formula; symmetry; system; method; result; expt.
orthorhombic Cs2Rb2Mg3CdP4; #42; -; r²SCAN; mean bond length at the Cd site for 4-fold coordination 2.700 angstrom; -
KZnSO4F; C2/c; -; HSE; V/N 13.4 Å³/atom; -
monoclinic potassium silver zinc sulfide KAgZn3S4; #8; -; r²SCAN; effective mass of electrons 0.23 m₀; -
rhombohedral lithium calcium arsenide Li4CaAs2; #166; -; PET-OMat-S+D3(BJ) (machine-learned potential); "polycrystalline shear modulus in the Voigt-Reuss-Hill approximation 42.02 GPa; Hill-averaged Young's modulus 96.05 GPa; elastic modulus C11 112.3 GPa; elastic modulus C12 14.67 GPa; elastic modulus C13 14.16 GPa; elastic modulus C33 94.25 GPa"; -
trigonal In2GaTe2Se; #164; +3% biaxial strain in the (11-20) plane, other dimensions held; r²SCAN; "isotropically averaged Drude plasma energy 4.917 eV; orientation-averaged ρλ product 15.80 10⁻¹⁶ Ω m²; strain energy per atom 15.21 meV per atom; mean in-plane stress (negative in compression) 2.821 GPa"; -
monoclinic ScSb3Ga4O12; #3; -; MACE-MPA-0+D3(BJ) (machine-learned potential); V/N 13.1 Å³/atom; -
cubic copper tin antimonide Cu6SnSb; #225; on the lattice of Rh6SnSb; r²SCAN; "electron-phonon mass enhancement parameter λ 0.478; electron MFP at room temperature 8.739 nm"; -
Zn2Hg3Te5; I-4m2; -; DFT-LDA; E_f -0.23 eV/atom; -
cubic sodium vanadium oxide Na3VO4; #215; -; r²SCAN; "cell length a 4.888 angstrom; mass density 2.614 g cm⁻³; mean distance to the closest neighbouring atom 1.932 angstrom"; Na3VO4 (cubic): density = 2.722 g/cm³
reidite (ZrSiO4); I41/a; +2.4% biaxial strain in the (001) plane; rigid-ion Morse (force field); V/N 10.2 Å³/atom; unstrained ZrSiO4 (I41/a): volume = 10.09 Å³/atom (diffraction)
Tl2ZrF6; P-3m1; at 7.5 GPa; r²SCAN; static k value 15.6; -
orthorhombic TaPd2 intermetallic; #71; -; TM; "near-Fermi-level density of states (DOS, window half-width ≈ 0.2 eV) 0.592 states/eV per atom; ⟨v_F⟩ 5.203 10⁵ m/s; isotropically averaged Drude plasma energy 5.540 eV; orientation-averaged ρλ product 9.215 10⁻¹⁶ Ω m²"; -